According to PBEsol, MgVPb (P4/nmm) (at 4 GPa) has a near-Fermi-level density of states (DOS, window half-width ≈ 0.2 eV) of 0.601 states/eV per atom.
At the PET-MAD-S 1.6 (machine-learned potential) level, ZrRu2Sb (P4/mmm) shows a bulk modulus B_0 of 166 GPa.
At the r2SCAN+D4 level, Ba6MgZnO8 (R32) (remark: doubtful) shows a directionally averaged hole effective mass (harmonic mean) of 1.140 m₀.
According to PBEsol, BaNb2O6 (C2/m) has a calculated band gap of 3.39 eV. In the lab, BaNb2O6 (C2221) shows a band gap of 3.77 eV (powder, diffuse reflectance).
At the SevenNet-l3i5 (machine-learned potential) level, Ti2MoPt (Fm-3m) shows a heat of formation of -0.69 eV per atom.
According to HISS, LaYAl2 (P4/mmm) (remark: doubtful) has an avg. Fermi velocity v_F of 5.758 10⁵ m/s.
At the PBEsol level, SrZrP2O8 (C2/m) (remark: without LO-TO splitting) shows a top zone-centre optical mode of 1181 cm-1.
At the PBEsol level, PtAg3 (Pm-3m) shows a V/N of 16.1 Å3/atom.
According to PBEsol, InGaAl2Sb2As2 (Cm) (+2.4% uniaxial strain parallel to [010]) has an energy difference ΔE with respect to the unstrained lattice of 3.653 meV atom⁻¹ and a uniaxial stress σ (positive in tension) of 1.783 GPa.
At the PBEsol level, Al3NPAs (Imm2) (-1% uniaxial strain parallel to [010]) shows a V/N of 17.0 Å3/atom.
At the PET-OMat-S (machine-learned potential) level, AuAg2Zn (P4/mmm) shows a lowest zone-center optical phonon frequency (negative if imaginary) of 76.86 cm-1.
At the HSE06+BSE level, AlSBr (P3m1) shows a binding energy of the lowest zero-momentum exciton of 0.700 eV, a spectral position of the lowest-energy bright exciton of 4.159 eV and a refractive index at λ = 589 nm from the Bethe–Salpeter equation of 2.330.
At the SG4 level, B2AsN (P-4m2) (at a pressure of 2 GPa) (remark: without LO-TO splitting) shows a top zone-centre optical mode of 839 cm-1.
At the r²SCAN level, InB3Sb2As2 (Amm2) shows a V/N of 19.5 Å3/atom.
At the LAK level, LaAuGa2 (R-3m) shows a near-Fermi-level density of states (DOS, window half-width ≈ 0.2 eV) of 0.407 states/eV per atom and an avg. Fermi velocity v_F of 6.364 10⁵ m/s.
According to LDA, Hf4RhIn (P4/mmm) (biaxial ε_∥ = -1.2%, (001) plane) has a calculated band gap of 0.00 eV.